Computed values

When orthorhombic V5Ru (Cmmm) (-0.75% biaxial strain in the (100) plane) is calculated with r2SCAN meta-GGA, the density of states within about 0.2 eV of the Fermi level is 0.930 states/eV per atom, the energy relative to the unstrained cell is 1.127 meV/atom and the mean in-plane stress, positive in tension is -2.106 GPa.

When tetragonal Pd2CuSn (I4/mmm) is calculated with GGA-PBEsol, the elastic Debye temperature is 278.2 K.

When HfTaCd (P4/nmm) is calculated with MACE-MPA-0 (machine-learned potential) (remark: doubtful: it relaxed to a cell whose proportions differ from the given one's by over 8%), the elastic constant C44 is 52.43 GPa, the Poisson's ratio (Hill average) is 0.338, the longitudinal speed of sound in a polycrystal is 3.204 km/s, the transverse speed of sound in a polycrystal is 1.586 km/s and the elastic Debye temperature is 192.8 K.

When In4Al3P6Sb (Cm) (+3% shear strain between [001] and [010]) is calculated with optB88-vdW, the theoretical smallest direct gap is 1.080 eV.

We ran WC on trigonal Al6As5Sb (P3m1) (-1.5% biaxial strain in the (0001) plane) and found that its theoretical smallest direct gap is 0.725 eV.

When Cu2GeSe3 (P31m) is calculated with PET-MAD-S 1.6 (machine-learned potential), the formation energy is -0.22 eV/atom. As measured, Cu2GeSe3 (Cc) has a formation enthalpy of -173.9 kJ/mol, or -0.3004 eV/atom (powder, 298 K, EMF with a solid Cu+ electrolyte).

When orthorhombic SnSi3 (Pmmn) (-0.75% biaxial strain in the (010) plane) is calculated with PET-OMat-S (machine-learned potential), the volume is 23.5 Å³/atom.

When rhombohedral Na5H4F (R-3m) is calculated with GGA-PBEsol, the mean electron effective mass is 0.50 m_e.

We ran r2SCAN+SOC on monoclinic BaCaN12 (Pm) and found that its volume is 14.6 Å³/atom.

We ran r2SCAN meta-GGA on monoclinic Ga2BAlN3Sb (Pm) and found that its volume is 13.0 Å³/atom.

When monoclinic Al5P4Sb (Cm) is calculated with MACE-MPA-0 (machine-learned potential), the volume is 22.2 Å³/atom.

We ran r2SCAN-L on rhombohedral La2GaCoO6 (R-3) (on the lattice of La2InGaO6) (remark: doubtful: the cell isn't fully relaxed) and found that its theoretical band gap is 0.00 eV.